Calculated properties

At the PET-OMAD-S (machine-learned potential) level, CuAsN$_2$ (I$\bar{4}$2d) shows a lowest zone-centre optic mode frequency (negative when imaginary) of 90.23 1/cm.
According to LDA, Ge$_2$N$_2$O (Cmc2$_1$) (-1% uniaxial strain along [010]) has a directional harmonic mean hole mass ⟨1/m$_h$*⟩⁻¹ of 2.183 mₑ, a total energy per atom referenced to zero strain of 0.594 meV per atom and a tension-positive uniaxial stress of -1.432 GPa.
According to LAK, Ca$_3$Hf$_2$S$_7$ (I4/mmm) (remark: doubtful: it includes the strain energy of another functional's geometry) has a formation enthalpy of -1.88 eV atom⁻¹.
According to PET-MAD-S 1.6+D3(BJ) (machine-learned potential), PN$_2$Br$_5$ (P1) (remark: doubtful: the cell isn't fully relaxed) has a lowest zone-centre optic mode frequency (negative when imaginary) of 35.49 1/cm.
In the lab, Ti3Ir (Pm-3n) shows a band gap of 0 eV (A15, a metal, no gap). According to HSEsol, A15 Ti$_3$Ir (Pm$\bar{3}$n) has a calculated bandgap of 0.00 eV.
According to r2SCAN+D3(BJ), Cu$_2$BiSbS$_2$Cl$_4$ (Amm2) has a calculated bandgap of 0.63 eV.
According to rSCAN, Mn$_2$CoPb (F$\bar{4}$3m) has a DOS near E$_F$ (about ±0.2 eV) of 0.191 states/eV per atom, an average v$_F$ of 8.339 10⁵ m/s, a spin polarization P close to the Fermi level of 84.88 % and a maximum local spin moment of 3.846 μB.
At the optB88-vdW level, LaPdPtGe$_2$ (F222) (I-4m2 order) shows a DOS near E$_F$ (about ±0.4 eV) of 0.628 states/eV per atom.
According to r2SCAN, ordered CoSi$_{0.5}$Ge$_{0.5}$ (P2$_1$) (on the lattice of Ru2SiGe) has a DOS near E$_F$ (about ±0.2 eV) of 0.554 states/eV per atom, a Hill shear modulus of 43.90 GPa, a Hill Young's modulus E$_H$ of 89.40 GPa, a VRH Poisson's ratio of 0.018, a longitudinal wave velocity of the polycrystalline aggregate of 3.671 km s⁻¹ and a v$_t$ (polycrystal) of 2.571 km s⁻¹.
According to EAM (force field), CoPt$_2$Cu$_3$ (Pmmm) (+1% biaxial strain in the (001) plane) has an atomic volume of 12.4 Å³ per atom.
According to MACE-MPA-0 (machine-learned potential), ZrPtIn (P$\bar{6}$2m) has a formation enthalpy of -0.78 eV atom⁻¹.
At the WC level, PbBe$_3$S$_3$Se (Pmm2) (remark: doubtful) shows an electron effective mass m* of 0.62 mₑ.
According to r2SCAN, LiScPdGe (P$\bar{4}$3m) (-0.5% biaxial strain in the (111) plane) (remark: doubtful: the cells may differ in a second way, such as a distortion that only some of them made, so their differences needn't come from the stated change) has a shortest center-to-vertex distance in the Ge coordination polyhedron of 2.483 Å and a first-shell Ge bond distance (max.) of 2.934 Å.
According to SevenNet-l3i5 (machine-learned potential), Bi$_6$O$_8$S (R$\bar{3}$) has a Hill shear modulus of 18.42 GPa, a Hill Young's modulus E$_H$ of 37.41 GPa, a C$_{11}$ of 51.97 GPa, a C$_{12}$ of -5.60 GPa, a C$_{13}$ of -1.83 GPa and a C$_{33}$ of 32.50 GPa.
Experimentally, CdS (F-43m) has a volume of 24.81 Å³/atom (diffraction). At the HSE06 level, CdS (P3m1) shows an atomic volume of 25.5 Å³ per atom.
According to PET-OMAD-S (machine-learned potential), ordered Mg$_{0.25}$Zn$_{0.75}$Se (Cm) (Cm order with 42% unlike pairs) has an atomic volume of 23.3 Å³ per atom.
At the r2SCAN+SOC level, YRuPO (P4/nmm) (-0.5% biaxial strain in the (001) plane) shows a DOS near E$_F$ (about ±0.2 eV) of 0.271 states/eV per atom.
At the rev-vdW-DF2 level, HgCl (I4/mmm) shows an electron effective mass m* of 0.56 mₑ.
According to r2SCAN, Ni$_2$InSn$_3$ (P$\bar{4}$m2) has an atomic volume of 19.8 Å³ per atom.
At the r2SCAN level, ordered In$_{0.5}$Al$_{0.5}$S (C2/c) (on the lattice of InAlSe2) shows a calculated minimum direct band gap of 1.682 eV.
At the r2SCAN level, PbGe3C2 (P3m1) shows a cell parameter a of 3.674 Å, a c-axis length of 9.180 Å, a mass density of 6.951 g/cc, an average distance from each atom to its closest neighbor of 2.062 Å, a shortest center-to-vertex distance in the Ge coordination polyhedron of 1.948 Å and a first-shell Ge bond distance (max.) of 2.199 Å.
At the PBEsol level, CoPd$_7$ (Fm$\bar{3}$m) (on the lattice of CoFe7) shows a C$_{44}$ of 365.5 GPa, a maximum local spin moment of 1.535 μB, a VRH Poisson's ratio of 0.385, a longitudinal wave velocity of the polycrystalline aggregate of 8.624 km s⁻¹, a v$_t$ (polycrystal) of 3.734 km s⁻¹ and a Θ$_D$ (elastic) of 582.3 K.
According to LMBJ, CaWO4 (I41/a) (remark: doubtful) has a directional harmonic mean hole mass ⟨1/m$_h$*⟩⁻¹ of 2.781 mₑ.
According to PBEsol, AgAu$_2$Pb (Cmc2$_1$) has a lowest zone-centre optic mode frequency (negative when imaginary) of 31.58 1/cm.